DFT results

EuHg [Pm-3m, no. 221], relaxed from Pnma by r2SCAN -> calculated band gap Eg 0.0 eV
zircon-type hafnium silicate, +0.75% uniaxial strain parallel to [110] by PET-OMAD-S (machine-learned potential) -> strain energy per atom 0.315 meV per atom, applied uniaxial stress (σ > 0 for tension) 1.242 GPa
Ba2Al2O5 [P4/mmm, no. 123] by HSE06 -> electron band mass 0.66 m0
TiW2Mn [P4/nmm], +2.4% biaxial strain in the (001) plane by r2SCAN -> electronic density of states near the Fermi level (within about 0.2 eV) 0.529 states/eV per atom, strain energy per atom 23.08 meV per atom, avg. in-plane stress (+ = tension) 10.43 GPa
TaMo3 [Immm, no. 71] by EAM (force field) -> V/N 16 Å³ per atom
h-boron nitride [P63/mmc, no. 194], -3.6% uniaxial strain parallel to [1-100] by rev-vdW-DF2 -> calculated band gap Eg 3.6 eV [measured: unstrained BN (hexagonal, P63/mmc): band gap 5.9 eV (direct)]
Ti2SnPtS8 [P2/m, no. 10], biaxially strained by +1% in the (001) plane, cell otherwise fixed by r2SCAN+D3(BJ) -> mean nearest-neighbour distance 2.441 angstrom, min. Sn–1NN distance 2.521 angstrom, maximum first-shell bond length around tin 2.577 angstrom
WO3 [Pm-3m] by HSE06 -> V/N 14 Å³ per atom [measured: WO3 (P21/c): volume 13.24 Å³/atom (diffraction)]